Simulation summary

When Ca5As4P4 (space group C2/m) is calculated with HSE06, the V/N is 24 Å^3/atom.
We ran LDA on ordered Sc₂Al₀.₅In₀.₅Si₂ (space group P4/m) and found that its V/N is 17 Å^3/atom.
When AlIn (space group Pmma) is calculated with PET-MAD-S 1.6 (machine-learned potential), the V/N is 21 Å^3/atom.
When ordered LaZnAl₀.₅In₀.₅ (space group Cm) is calculated with HSE06, the V/N is 25 Å^3/atom.
When FeCuPd₈Pt (space group Cm) is calculated with EAM (force field), the V/N is 14 Å^3/atom.
When Fr2MgS2 (space group Ibam) is calculated with PBEsol, the V/N is 34 Å^3/atom.
We ran r²SCAN on Nb2Mo3WCr2N4 (space group I4mm) (remark: doubtful) and found that its V/N is 12 Å^3/atom.
When CsAuSe₂S (space group C2/c) is calculated with HSE06, the V/N is 34 Å^3/atom.
When HfZr₂S₃Se₃ (space group Cm) is calculated with PET-OMat-S+D3(BJ) (machine-learned potential), the V/N is 23 Å^3/atom.
We ran r²SCAN on CoRh₃As₄S₄ (space group R3) and found that its V/N is 16 Å^3/atom.
When LiBaBi (space group P4/nmm) is calculated with r²SCAN, the V/N is 33 Å^3/atom.
We ran r²SCAN on LaPd4In2 (space group I4/mmm) and found that its V/N is 19 Å^3/atom.
We ran r2SCAN+SOC on TiRh₂Sn (space group Immm) and found that its V/N is 16 Å^3/atom.
We ran PBEsol on Rh₃CuNi₄ (space group Cmmm) and found that its V/N is 12 Å^3/atom.
We ran PBEsol on InAl2GaP3Sb (space group Pm) and found that its V/N is 24 Å^3/atom.
When InGa₂P₃ (space group C2) is calculated with HSE06, the V/N is 22 Å^3/atom.
When CsRbCd2Sb2 (space group C2/m) is calculated with PBEsol, the V/N is 38 Å^3/atom.
We ran PBEsol on BaNaSF (space group P4/nmm) and found that its V/N is 22 Å^3/atom.
We ran LDA on Ag₂AuVTe₄ (space group P4̄2m) and found that its V/N is 29 Å^3/atom.
We ran r²SCAN on mitrofanovite Pt3Te4 (space group R-3m) and found that its V/N is 24 Å^3/atom. When it is measured, the volume is 23.21 Å³/atom (diffraction).
When ordered Zn₀.₂₅Hg₀.₇₅S (space group P6₃mc) is calculated with PBEsol, the V/N is 24 Å^3/atom.
We ran r²SCAN on L12 Fe₃Pd (space group Pm3̄m) and found that its V/N is 13 Å^3/atom. Measurements on it find a volume of 13.91 Å³/atom (diffraction).
When BiSb5Te8 (space group Immm) is calculated with r²SCAN, the V/N is 34 Å^3/atom.
We ran SevenNet-l3i5 (machine-learned potential) on ordered Cd₀.₂Hg₀.₂Zn₀.₆Se (space group Imm2) and found that its V/N is 26 Å^3/atom.
We ran r²SCAN on Sr₂HgGe (space group Fm3̄m) and found that its V/N is 30 Å^3/atom.
We ran r²SCAN on CaNiCN (space group P4/nmm) and found that its V/N is 11 Å^3/atom.
When yttrium dicarbide (space group Fmmm) is calculated with rMS-RPBEl, the V/N is 14 Å^3/atom. In the lab, YC2 (I4/mmm) shows a volume of 13.95 Å³/atom (diffraction).
When AgCuGeSe3 (space group Cc) is calculated with PBEsol, the V/N is 23 Å^3/atom.
We ran r²SCAN on ThCuAsO (space group P4/nmm) and found that its V/N is 17 Å^3/atom.
We ran bond-order (force field) on CdZn₂Te₃ (space group Imm2) and found that its V/N is 29 Å^3/atom.
We ran PBEsol+D3(BJ) on Cs₂K₃CuBi₂ (space group R3m) and found that its V/N is 36 Å^3/atom.
When WMo4Ni (space group P-1) is calculated with r²SCAN, the V/N is 15 Å^3/atom.